Calculated properties

DFT-PBE predicts that hexagonal Ba₂CsPCl₂ (P6̄m2) has a lowest optical phonon frequency at Γ (imaginary shown as negative) of 28.54 cm⁻¹.

MACE-MPA-0 (machine-learned potential) gives monoclinic GeTi₂O₆ (C2) a lowest optical phonon frequency at Γ (imaginary shown as negative) of 74.57 cm⁻¹.

DFT-r2SCAN predicts that trigonal ordered Ga₀.₅Al₀.₅N (P3m1) ((112̄0) plane strained biaxially by -2.4%) has a lowest optical phonon frequency at Γ (imaginary shown as negative) of 119.1 cm⁻¹, a mean electronic dielectric constant ε_∞ of 4.691 and a mean long-wavelength refractive index of 2.166. When Ga0.5Al0.5N (alloy, P63mc) is measured, the electronic permittivity is 4.4 (film, in the basal plane, infrared ellipsometry).

PET-OMat-S (machine-learned potential) gives MnP-type nickel monosilicide ((001) plane strained biaxially by +3%) a lowest optical phonon frequency at Γ (imaginary shown as negative) of 144.8 cm⁻¹.

vdW-DF-C09 predicts that rhombohedral Li₂SbVO₆ (R3̄) has a lowest optical phonon frequency at Γ (imaginary shown as negative) of 141.5 cm⁻¹.

SevenNet-l3i5 (machine-learned potential) predicts that hexagonal AlZr₄N₃ (P6₃/mmc) has a lowest optical phonon frequency at Γ (imaginary shown as negative) of 34.64 cm⁻¹.

MACE-MPA-0 (machine-learned potential) gives hcp Ni (P63/mmc) (+0.8% uniaxial strain along [1-100]) a lowest optical phonon frequency at Γ (imaginary shown as negative) of 134.3 cm⁻¹.

PET-OMat-S (machine-learned potential) gives rhombohedral WSiC₂ (R3m) a lowest optical phonon frequency at Γ (imaginary shown as negative) of 145.9 cm⁻¹.

MACE-MPA-0 (machine-learned potential) gives Fe6ZnSn (P2/m) a lowest optical phonon frequency at Γ (imaginary shown as negative) of -28.92 cm⁻¹.

DFT-PBEsol predicts that tetragonal ordered In₀.₅Ga₀.₅Te (I4/mcm) ((001) plane strained biaxially by +3.6%) has a lowest optical phonon frequency at Γ (imaginary shown as negative) of -30.96 cm⁻¹.

DFT-PBEsol gives orthorhombic Al₄Pd (Ccce) a lowest optical phonon frequency at Γ (imaginary shown as negative) of -82.55 cm⁻¹.

MACE-MPA-0 (machine-learned potential) predicts that hexagonal MoIr₆Si₆ (P6/mmm) has a lowest optical phonon frequency at Γ (imaginary shown as negative) of -153.2 cm⁻¹.

DFT (LDA) predicts that HgZnS2 (P3m1) (on the lattice of HgZnSe2) has a lowest optical phonon frequency at Γ (imaginary shown as negative) of 44.26 cm⁻¹.

PBE+D3(BJ) predicts that NbMoSe2Te2 (P-6m2) has a lowest optical phonon frequency at Γ (imaginary shown as negative) of 28.54 cm⁻¹.

DFT-PBE gives hexagonal WTa₂N₃ (P6̄2m) a lowest optical phonon frequency at Γ (imaginary shown as negative) of 144.7 cm⁻¹.

DFT-PBEsol gives cubic AlTi₃N (Pm3̄m) (6 GPa) a lowest optical phonon frequency at Γ (imaginary shown as negative) of 129.4 cm⁻¹.